rigid-ion Morse (force field) gives SiO2 [R32] a lowest ω_opt(Γ) (< 0 if imaginary) of 80.95 1/cm.
GFN1-xTB (tight binding) gives In5AlN6 [Cm, no. 8] (uniaxially strained by +2.25% along [100]) an E_strained − E_unstrained of 2.193 meV per atom and a longitudinal stress in uniaxial tension (+) or compression (−) of 1.917 GPa.
SCAN predicts that ordered WS0.5Se1.5 [P-6m2, no. 187] (remark: doubtful: it includes the strain energy of another functional's geometry) has a formation energy of -0.59 eV/atom.
PBE+U predicts that La4Fe3O10 [I4/mmm] has a magnetic moment per atom of 0.26 μB/atom.
EAM (force field) predicts that NiCuAl5 [R3m, no. 160] has a mean atomic volume of 15.3 A^3/atom.
SevenNet-l3i5 (machine-learned potential) gives RuCoNiSi6 [P3m1] a formation energy of -0.43 eV/atom.
PBEsol gives a nanosheet of GeSb2SeTe3 (+1.5% in-plane biaxial strain) (remark: doubtful) an electron affinity (EA) of 5.08 eV.
PBE gives ordered Ge0.25Si0.75O2 [C2, no. 5] ((100)-plane biaxial strain: -1%) a calculated E_g^dir of 5.023 eV.
RPBE predicts that zinc-blende GaP [F-43m] has a VRH Poisson's ratio of 0.215, a Vickers hardness H_V from an empirical formula of 7.507 GPa, a polycrystalline longitudinal sound velocity of 5.918 km/s, a transverse wave speed c_T in a polycrystalline solid of 3.565 km/s and an elastic Debye temperature θ_D of 422.9 K. When it is measured, the Poisson's ratio is 0.31 (single crystal), the hardness is 940 kgf/mm², or 9.22 GPa (zincblende), the longitudinal speed of sound is 6.32 km/s (298 K), the transverse speed of sound is 3.75 km/s and the Debye temperature is 446 K (300 K).
HSE06@PBE gives ordered W0.75Mo0.25O3 [I4mm, no. 107] ((001)-plane biaxial strain: -3%) a calculated E_g^dir of 1.974 eV.
r2SCAN predicts that ordered Si0.5Sn0.5 [I2_12_12_1, no. 24] has a crystal density of 4.540 g/cm3, a nearest-neighbor distance averaged over all atoms of 2.505 Å, an a-axis length of 5.981 Å, a b-axis length of 5.991 Å, a unit-cell edge length c of 11.98 Å and an average nearest-neighbor distance at the 4-coordinate Sn site of 2.696 Å.
PBEsol predicts that K2PbCuBr6 [Fm-3m, no. 225] (remark: doubtful) has an average DOS within approximately ±0.2 eV of the Fermi level of 0.184 states/eV per atom.
MACE-MPA-0 (machine-learned potential) gives ScInAl2O6 [R3, no. 146] a lowest ω_opt(Γ) (< 0 if imaginary) of 162.9 1/cm.
r2SCAN gives Pb2NiWO6 [I4/m] (remark: doubtful) a directionally averaged hole effective mass (harmonic mean) of 1.697 m0.
PET-OMat-S (machine-learned potential) gives MnCdTe2 [R3m, no. 160] (under 1 GPa pressure) (remark: not the ground state) a mean atomic volume of 33.2 A^3/atom.
HSE06@PBE predicts that a nanosheet of ordered In0.5Ga0.5Se has a calculated E_g^dir of 2.682 eV.
HSE06 predicts that ordered Ge0.75Si0.25 [P3m1, no. 156] has a calculated E_g^dir of 0.596 eV.
PBE+D3(BJ) gives WMo3S4Se4 [P3m1] (+1.5% uniaxial strain along [11-20]) a calculated E_g^dir of 0.961 eV.
MACE-MPA-0 (machine-learned potential) gives LaLuTi2O6 [P4/mmm, no. 123] (remark: without LO-TO splitting) a top zone-centre optical mode of 684 1/cm.
SevenNet-l3i5 (machine-learned potential) gives ordered Ge0.25Si0.75 [P3m1, no. 156] a mean atomic volume of 21.2 A^3/atom.
WC+SOC predicts that CaMnSn [P4/nmm, no. 129] (remark: not the ground state) has a magnetic moment per atom of 1.21 μB/atom.
PBEsol predicts that Ca2HfMnBi4 [P-4m2, no. 115] ((001)-plane biaxial strain: -0.75%) has a magnetic moment per atom of 0.35 μB/atom.
PBEsol gives Li2PbHfSe4 [Pmm2, no. 25] a d_max from Se to its first coordination shell of 2.879 Å.
PBEsol predicts that NaCrNbS4 [P2/m] (remark: doubtful: it includes the strain energy of another functional's geometry) has a formation energy of -0.99 eV/atom.
optB88-vdW predicts that ditantalum pentoxide [Pmm2, no. 25] (+1.5% [001]/[100] shear strain) has a directionally averaged hole effective mass (harmonic mean) of 1.813 m0, an E_strained − E_unstrained of 0.601 meV per atom and a shear stress of 1.027 GPa.
optB88-vdW predicts that ordered CuIn0.25Ga0.75O2 [P-3m1, no. 164] (under biaxial strain of +2% in the (10-10) plane, other dimensions fixed) (remark: doubtful) has a directionally averaged hole effective mass (harmonic mean) of 1.863 m0.
RPBE predicts that ordered WS0.75Se1.25 [P3m1, no. 156] (ordering with P3m1 symmetry, 25% of pairs unlike) (remark: doubtful: it includes the strain energy of another functional's geometry) has an energy relative to the P3m1 ordering with 30% unlike pairs of 2.772 meV per atom.
r2SCAN gives CdRuPSb [R3m, no. 160] (in the CdRuPAs lattice) an average DOS within approximately ±0.2 eV of the Fermi level of 0.579 states/eV per atom and a ⟨v_F⟩ of 5.454 10⁵ m/s.
PBEsol predicts that T1-phase NaNbO3 [Cmcm] has a calculated bandgap of 1.79 eV. Experimentally, NaNbO3 (Pbcm) has a band gap of 3.78 eV (295 K, spectroscopic ellipsometry).
PET-OMat-S (machine-learned potential) gives PtPdSi2 [P2_1, no. 4] a formation energy of -0.61 eV/atom.
PBEsol gives ScLuO3 [R-3c, no. 167] a lowest ω_opt(Γ) (< 0 if imaginary) of -249.9 1/cm.
r2SCAN gives delta-tungsten mononitride [P-6m2, no. 187] an average DOS within approximately ±0.2 eV of the Fermi level of 0.485 states/eV per atom and a ⟨v_F⟩ of 7.383 10⁵ m/s.